Simulation summary

Compound; Symmetry; System; experimental value; Method; Remark; Result
D022 NbPd3; I4/mmm; -1.5% biaxial strain in the (110) plane; -; HSE06; without LO-TO splitting; highest phonon wavenumber at q = 0 (without LO–TO splitting) 234 cm-1
MnCu8; I4/mmm; keeping the MnPt8 lattice; -; HSE06; -; net spin moment 0.5 Bohr magnetons per atom
RhSn2; I4/mcm; -; volume = 19.25 Å³/atom (diffraction); r²SCAN+D3(BJ); -; volume 19 Å^3/atom
Zn2GaAl2; P2/m; -; -; r²SCAN; -; "density of states N(E) averaged over approximately E_F ± 0.2 eV 0.309 states/eV per atom; directionally averaged bare plasma frequency 10.14 eV; direction-averaged ρλ 6.954 10⁻¹⁶ Ω m²"
Mg2NbIn; P4/mmm; -; -; HSE06; -; computed E_gap 0.0 eV
Y2Cu3In; Cm; -; -; r²SCAN+SOC; -; volume 19 Å^3/atom
AgSc2AsSe2; I-4m2; -; -; LDA; without LO-TO splitting; highest phonon wavenumber at q = 0 (without LO–TO splitting) 279 cm-1
La2TaNb3Ru6; I4mm; -; -; HSE03; -; volume 18 Å^3/atom
SrTiP2O8; P-3; -; -; SevenNet-l3i5 (machine-learned potential); -; ΔE_f -2.7 eV per atom
MoRh3Al2; P4/mmm; -; -; HSE06; -; ΔE_f -1.0 eV per atom
Hf2SSeTe2; P3m1; -; -; r²SCAN+D3(BJ); -; density of states N(E) averaged over approximately E_F ± 0.4 eV 0.212 states/eV per atom
GaAl3As2PSb; Cm; -; -; r²SCAN+rVV10; -; volume 24 Å^3/atom
BiSbOS2; Ima2; -; -; rev-vdW-DF2; -; m_e* 0.35 mₑ
LaSF; P4/nmm; -; band gap = 2.8 eV (optical absorption edge); AM05; -; computed minimum direct band gap 1.301 eV
Pt5Se6Te4; P3m1; ε_[11-20] = +0.75%, uniaxial; -; r²SCAN+SOC; -; density of states N(E) averaged over approximately E_F ± 0.4 eV 0.316 states/eV per atom
MgCd2S3; P-3m1; -; -; r²SCAN+D3(BJ); -; volume 19 Å^3/atom
NbOCl2Br; C2/m; at 2 GPa; -; PET-OMat-S+D3(BJ) (machine-learned potential); -; volume 22 Å^3/atom
RuPt; P4/nmm; -; -; PBEsol; -; "density of states N(E) averaged over approximately E_F ± 0.2 eV 0.855 states/eV per atom; avg. Fermi velocity v_F 5.375 10⁵ m/s"
Mn2Ga2Ge; P-3m1; -; -; TM; doubtful: the cell isn't fully relaxed; net spin moment 0.8 Bohr magnetons per atom
C; Fd-3m; -1.5% uniaxial strain along [110], other dimensions held; -; PBEsol; -; "strain energy per atom 5.806 meV atom⁻¹; σ_uniaxial (tensile > 0) -18.65 GPa"
TaNb6Zn; Pm-3; -; -; MACE-MPA-0 (machine-learned potential); without LO-TO splitting; highest phonon wavenumber at q = 0 (without LO–TO splitting) 220 cm-1
Mg3ZrPt4; Im-3m; -; -; HSE06; doubtful: it includes the strain energy of another functional's geometry; ΔE_f -1.0 eV per atom
BaSnO3; Pnma; -; "BaSnO3 (Pm-3m): refractive index = 1.94 (single crystal, at 1000 nm, melt-grown); BaSnO3 (cubic perovskite, Pm-3m): electronic permittivity = 3.3 (single crystal)"; r²SCAN; -; "mean high-frequency relative permittivity 3.432; long-wavelength index of refraction (isotropic average) 1.853"
Si3O4; P2_1/c; -; -; optB86b-vdW; doubtful: it includes the strain energy of another functional's geometry; ΔE_f -2.2 eV per atom
Zr3TeS3Se2; Cm; -; -; MN12-SX; -; computed E_gap 0.7 eV
MgInAl; Imma; -; -; PBEsol; -; "directionally averaged bare plasma frequency 7.690 eV; direction-averaged ρλ 9.661 10⁻¹⁶ Ω m²"
PbS2; Pa-3; -; -; PBEsol; -; "unit-cell parameter a 6.855 angstrom; volumetric mass density 5.594 g cm⁻³; average nearest-neighbor distance 2.371 angstrom"
Ir3Au; R-3m; -; -; r²SCAN; -; lowest Γ-point phonon frequency excluding acoustic modes (imaginary reported as negative) 58.23 cm-1
TiSi; P4/mmm; -; TiSi (Pnma): band gap = 0 eV (metallic, no gap); HSE12+SOC; -; computed E_gap 0.0 eV
CsSeO4; P-1; -; -; MACE-MPA-0 (machine-learned potential); -; lowest Γ-point phonon frequency excluding acoustic modes (imaginary reported as negative) 25.27 cm-1
CsRb2Au3As2; R-3m; -; -; SCAN; -; hole effective mass m_h* harmonically averaged over directions 0.567 mₑ
Hf2ZrAgN; P4/mmm; -; -; HISS; -; volume 17 Å^3/atom